r2SCAN predicts that ErCu2Ge2 [I4/mmm] has a density ρ of 8.91 g cm⁻³, an E_hull (compound itself excluded from the hull) of -23 meV/atom and a density of states at the Fermi energy of 0.20 per eV per atom. r2SCAN gives SrCdZnF6 [Cmcm] a calculated band gap Eg of 3.84 eV. r2SCAN gives HoThAl4 [I-4m2, #119] a density ρ of 6.08 g cm⁻³ and a density of states at the Fermi energy of 0.307 per eV per atom. r2SCAN+D4 gives gamma-CuI [F-43m, #216] an E_form of -0.17 eV atom⁻¹. Measurements on CuI (F-43m) find a formation enthalpy of -67.8 kJ/mol (298.15 K). r2SCAN+rVV10 gives Pb2SCl2 [P-3m1] a calculated band gap Eg of 1.93 eV. r2SCAN predicts that RbMgInF6 [F-43m, #216] has an average volume per atom of 15.2 Å3/atom. HSE06, with the vacuum from r2SCAN+rVV10 gives the (0001) surface plane of Zn2P2Se3S3 [R-3, #148] (against: water) an IP_HSE06 of 6.33 eV and an E_vac − EC (HSE06) of 3.83 eV. r2SCAN+rVV10 predicts that RbKZrO3 [C2/m, #12] has an E_form of -2.71 eV atom⁻¹. HSE06+D3 predicts that GaAlS3 [Cc] has a calculated minimum direct energy gap of 3.54 eV, a density ρ of 3.09 g cm⁻³ and an E_hull (compound itself excluded from the hull) of 37 meV/atom. r2SCAN gives YZnAs2 [P4/nmm, #129] an E_form of -0.80 eV atom⁻¹. r2SCAN predicts that PdCuZn2 [P4/mmm, #123] has a total magnetic moment per atom of 0.00 μ_B/atom. r2SCAN+rVV10 gives ZnThTeO6 [P312] a density ρ of 7.36 g cm⁻³, an E_hull (compound itself excluded from the hull) of -8 meV/atom and a cohesive energy Ec of 5.38 eV atom⁻¹. r2SCAN+rVV10 predicts that PbSe [Cmcm, #63] has an average volume per atom of 28.4 Å3/atom. When PbSe (Fm-3m) is measured, the volume is 28.71 Å³/atom (diffraction). r2SCAN+rVV10 gives the (110) surface of CsCa(CN)3 [Fm-3m] a γ_surf of 0.38 J/m2. PBE gives L12 TiPt3 [Pm-3m] a total magnetic moment per atom of 0.00 μ_B/atom. HSE (25% exact exchange in Si, 33% in Ge) predicts that 900 °C-grown Ge_(1−x)Si_x:B (x = 50%, B concentration 10^19.2 cm⁻³) has an acceptor energy level of 0.0179 eV. r2SCAN+rVV10 predicts that Li2Ba3HfSi3 [Pmmn, #59] has a total magnetic moment per atom of 0.00 μ_B/atom. PBE gives the (111) surface plane of L21 LaAu2In a workfunction of 4.06 eV. PBEsol predicts that MgCdTe2 on In2AsSb at +0% strain, cation first has a magnitude of the barrier strain of 2.50 %. Our DFT code (PBEsol) predicts that AlN: AlN with 1 C and 3 O added, and 1 Al and 2 N removed, in charge state −1, structure 639964 has a relative energy (starting structure = 0) of -2.11 eV. r2SCAN predicts that LaMgPbSb [P4/nmm, #129] has an E_form of -0.74 eV atom⁻¹. RPBE against the same mixture relaxed again predicts that NdNi4In [F-43m, #216] (compare: mixture) has an energy above the competing-phase mixture (RPBE) of 1 meV/atom. r2SCAN predicts that scheelite-type NaTcO4 has an E_form of -1.78 eV atom⁻¹. VASP (PBE) gives a 9 µm, 2 × 10¹⁵ cm⁻³ doped 4H-BP epilayer a VBR of 737 V, a critical field Ec of 0.988 MV/cm, an electric field for an electron ionisation coefficient of 10⁴ cm⁻¹ of 1.26 MV/cm and an electron drift velocity under breakdown conditions of 0.880 10⁷ cm/s.